Crystal	Space group	Case	Functional	Result	expt.
pyrite-type NiSe2	-	-	r2SCAN+rVV10	lattice constant a 5.992 Å	a = 5.96 Å (pyrite)
intermetallic YAg2	I4/mmm	-	PBE+D3	lattice constant a 3.682 Å; lattice constant c 9.161 Å	a = 3.701, c = 9.201 Å (MoSi2 type)
BaSnS2 (barium tin sulfide)	P21/c	-	MS2	calculated electronic band gap 1.76 eV	band gap = 2.4 eV (monoclinic)
zero-dimensional perovskite Cs4PbBr6	-	-	rev-vdW-DF2	lattice constant a 13.638 Å; lattice constant c 17.257 Å	a = 13.722, c = 17.299 Å (293 K, diffraction)
Th3P4-type La3S4	-	-	BEEF-vdW	volume 24.3 A^3/atom	volume = 23.52 Å³/atom (diffraction)
Ag2In2GeSe6	Cc	-	revTPSS	formation energy -0.33 eV per atom	-
scheelite-type ZrGeO4	-	-	r2SCAN+rVV10	rigidity modulus μ of the isotropic aggregate 99.7 GPa; polycrystalline elastic modulus E 262 GPa; ν_iso 0.313; C11 427 GPa; C12 183 GPa; C13 144 GPa	-
Ruddlesden–Popper Sr3Ti2O7	I4/mmm	-	vdW-DF-cx	lattice constant a 3.892 Å; lattice constant c 20.283 Å	a = 3.899, c = 20.308 Å (Ruddlesden-Popper n=2)
Ba2GdNbO6 (barium gadolinium niobium oxide)	I4/m	-	PBE0	volume 15.3 A^3/atom	volume = 15.33 Å³/atom (diffraction)
spinel-type K2Hg(CN)4	-	-	DFT (PBEsol)	C33 22.0 GPa; C44 2.7 GPa; C66 2.7 GPa	-
trirutile NiTa2O6	-	-	LAK	volume 11.5 A^3/atom	volume = 11.33 Å³/atom (diffraction)
half-Heusler TiCoSb	-	-	r2SCAN+D3	volume 16.4 A^3/atom	-
zinc-blende GaP	F-43m	-	HSEsol	lattice constant a 5.424 Å	a = 5.451 Å (zincblende, 300 K)
A15 V3Ga	-	-	vdW-DF-cx	volume 13.2 A^3/atom	-
α-Co2Si	-	-	BLYP	local spin moment on Co 0.57 μB	-
rock-salt LiBr	-	on the r2SCAN structure	r2SCAN with independent particles and r2SCAN's gap	electronic part of the relative permittivity (ε_el) 3.40	electronic permittivity = 3.17